When NaCrP2S7 (C2, no. 5) is calculated with rSCAN (remark: doubtful), the mh* (harmonic average over directions) is 3.755 m_e.

We ran PET-MAD-S 1.6 (machine-learned potential) on niobium phosphide (P6_3/mmc, no. 194) (remark: doubtful: it relaxed to a cell whose proportions differ from the given one's by over 8%; without LO-TO splitting) and found that its highest-frequency Γ mode without LO–TO splitting is 411 1/cm. In the lab, NbP (I41md) shows a highest zone-centre phonon of 391 cm⁻¹ (single crystal, Raman at room temperature).

When ordered Hf0.25Zr0.75O2 (Amm2, no. 38) (-3% biaxial (001) strain at constant perpendicular cell length) is calculated with DFT (PBE) (remark: doubtful), the mh* (harmonic average over directions) is 1.172 m_e.

When an atomically thin sheet of HfNbS4 (ε_biax = -1% in plane) is calculated with r2SCAN meta-GGA, the workfunction is 5.45 eV.